DFT (PBE) gives the (001) surface of rock-salt TiC (Fm-3m) (12.9 Å film) an electron work function of 4.52 eV. Experiment gives it a work function of 3.8 eV ((001) face, experiment quoted from Oshima et al.). DFT (PBEsol) predicts that ordered Ta0.6Nb0.4(001) surface (C2/m) (5.1 Å film) has an electron work function of 3.47 eV. DFT (PBEsol) gives a (010)-cut slab of TaW (about 9 Å thick ({110} on the underlying cubic axes), with Mo for the outermost Ta) an electron work function of 4.66 eV. DFT (PBEsol) gives AgCu2(10-10) surface (P-3m1) (9.3 Å film) an electron work function of 4.60 eV. PW91 gives the (001) surface of TiNbCu2 (P2/m) (8.8 Å film) an electron work function of 4.46 eV. DFT (PBEsol) predicts that ordered TiGa0.5Al0.5(110) surface (Pmmm) (6.9 Å film) has an electron work function of 4.36 eV. DFT (PBE) gives ZrTiN(010) surface (Cmmm) (7.7 Å film) an electron work function of 3.35 eV. DFT (PBE) predicts that iron(III) sulfide(0001) surface (R-3c) (7.0 Å film) (remark: doubtful) has an electron work function of 5.97 eV. DFT-LDA predicts that SrPd2As2(100) surface (I4/mmm) (4.4 Å film) (remark: doubtful) has an electron work function of 4.04 eV. DFT-LDA predicts that a two-dimensional (2D) nanosheet of HfPtS2Te2 (Pm) (1 layer) has an electron work function of 5.49 eV. DFT (PBEsol) gives the (100) surface of tetragonal YC2 (I4/mmm) (3.6 Å film) an electron work function of 3.63 eV. DFT (PBE) gives cobalt(001) surface (Fm-3m) (3.5 Å film) an electron work function of 4.57 eV. When Co (fcc, Fm-3m) is measured, the work function is 5 eV.